Q: What does r2SCAN give for B1 zirconium mononitride?
A: The average volume per atom is 12.1 Å³/atom.
Experiment gives it a volume of 11.99 Å³/atom (diffraction).